Computed values

Calculations on orthorhombic indium monobromide [Cmcm] (+2% uniaxial strain along [100]) with rev-vdW-DF2 yield a calculated minimum vertical band gap of 1.242 eV. Experimentally, unstrained InBr (Cmcm) has a smallest direct gap of 2.33 eV (2 K, polarised reflection).
Calculations on spinel cobaltosic oxide with SCAN yield a calculated VBM–CBM gap of 0.00 eV.
With GGA-PBEsol, we obtain for an ultrathin sheet of carbon (+1% uniaxial strain in its plane, at right angles to a shortest lattice vector) (remark: without LO-TO splitting) a highest-frequency Γ mode without LO–TO splitting of 1569 1/cm.
With MS2, we obtain for CdCl2 [P63mc] (on the lattice of CdBr2) a calculated VBM–CBM gap of 3.96 eV. Experimentally, unstrained CdCl2 (phase not stated) has a band gap of 6.7 eV (35 K, approximate, onset of interband transition above exciton peak, reflectance).
With mBJ, we obtain for rhombohedral GeSi6C7 [R3m] (+1% uniaxial strain along [11-20]) a calculated minimum vertical band gap of 4.008 eV.
With PET-OMAD-S (machine-learned potential), we obtain for wurtzite GaAs [P63mc] (+3.6% uniaxial strain along [11-20]) an atomic volume of 23.1 A^3/atom. Measurements on unstrained GaAs (F-43m) find a volume of 22.59 Å³/atom (diffraction).
With PBE+D3(BJ), we obtain for trigonal TaMoS3Se [P3m1] (-1% biaxial strain in the (0001) plane) an atomic volume of 18.3 A^3/atom.
Calculations on tetragonal Ti2AgIn [P4mm] (-1% uniaxial strain along [100]) with DFT-LDA (remark: doubtful) yield a longest center-to-vertex distance in the Ti coordination polyhedron of 3.356 Å.
Calculations on tetragonal lanthanum carbide [I4/mmm] with PBE+D3(BJ) (remark: without LO-TO splitting) yield a highest-frequency Γ mode without LO–TO splitting of 1673 1/cm.
Calculations on orthorhombic WMoGeSi3 [Amm2] with r²SCAN yield a calculated VBM–CBM gap of 0.00 eV.
With revPBE, we obtain for HfTaNbZrO8 [Cmm2] (remark: doubtful) an average DOS within approximately ±0.4 eV of the Fermi level of 0.499 states/eV per atom.
With SevenNet-l3i5 (machine-learned potential), we obtain for Zn2NbAsO7 [C2/m] (remark: without LO-TO splitting) a highest-frequency Γ mode without LO–TO splitting of 884 1/cm.
With GGA-PBE, we obtain for monoclinic MoTaAs3 [C2/m] (+0.5% uniaxial strain along [100]) an average DOS within approximately ±0.2 eV of the Fermi level of 0.432 states/eV per atom, an elastic strain energy of 0.204 meV atom⁻¹ and a stress along the uniaxial loading direction (positive for tension) of 0.652 GPa.
Calculations on monoclinic Mn2Rh2SbPb3 [Pm] with RPBE yield a calculated VBM–CBM gap of 0.00 eV.
With PET-OMat-S (machine-learned potential), we obtain for CuPt-ordered In0.5Ga0.5As (remark: without LO-TO splitting) a highest-frequency Γ mode without LO–TO splitting of 232 1/cm.
Calculations on monoclinic ordered AlP0.375As0.625 [Pm] (-3.6% uniaxial strain along [001]) with GGA-PBEsol yield a longest center-to-vertex distance in the Al coordination polyhedron of 2.450 Å and an average Poisson strain of 0.851 %.
With GGA-PBE, we obtain for Y2Fe5Ni5 [Amm2] (+1% biaxial strain in the (001) plane) a cell parameter a of 8.110 Å, a b lattice parameter of 4.902 Å, a unit-cell parameter c of 8.654 Å, a calculated density of 7.244 g/cm³, a mean nearest-neighbour (NN) spacing of 2.516 Å and a d_min(Y–first shell) of 2.804 Å.
With HSEsol, we obtain for wurtzite aluminum monophosphide [P6_3mc] a calculated VBM–CBM gap of 2.60 eV. In experiments on AlP (F-43m), the band gap is 2.45 eV (300 K).
With PW91, we obtain for tetragonal Y2PtZn [P4/mmm] (+1% biaxial strain in the (001) plane, other dimensions held) an average DOS within approximately ±0.2 eV of the Fermi level of 0.595 states/eV per atom and an average Fermi velocity of 4.681 10⁵ m/s.
With rev-vdW-DF2, we obtain for trigonal PtNbSe2Te2 [P3m1] a formation enthalpy of -0.28 eV per atom.
With GGA-PBEsol, we obtain for trigonal Cd2Zn2Se2TeS [P3m1] a calculated density of 5.446 g/cm³, a mean nearest-neighbour (NN) spacing of 2.489 Å, a cell parameter a of 4.147 Å, a unit-cell parameter c of 13.78 Å and an avg. NN distance at the Cd site (4 neighbors) of 2.628 Å.
Calculations on tetragonal manganese nickel nitride [P-4m2] (-2.4% biaxial strain in the (001) plane) with SevenNet-l3i5 (machine-learned potential) (remark: doubtful) yield an atomic volume of 11.2 A^3/atom. When unstrained Mn3NiN (Pm-3m) is measured, the volume is 11.74 Å³/atom (diffraction).
Calculations on Ti2N2O [Cmc21] with GGA-PBE yield a Voigt–Reuss–Hill shear modulus of 29.41 GPa, a Hill Young's modulus E_H of 80.46 GPa, a VRH Poisson's ratio of 0.368, an aggregate compressional wave velocity V_P of 7.111 km s⁻¹, a speed of sound (shear waves, polycrystal) of 3.253 km s⁻¹ and a Debye temperature from elastic wave velocities of 427.0 K.
Calculations on ZnHg4S5 [I-4m2] with MACE-MPA-0 (machine-learned potential) yield a Voigt–Reuss–Hill shear modulus of 16.51 GPa, a Hill Young's modulus E_H of 44.66 GPa, a C11 of 78.55 GPa, a C12 of 26.19 GPa, a C13 of 45.28 GPa and a C33 of 64.63 GPa.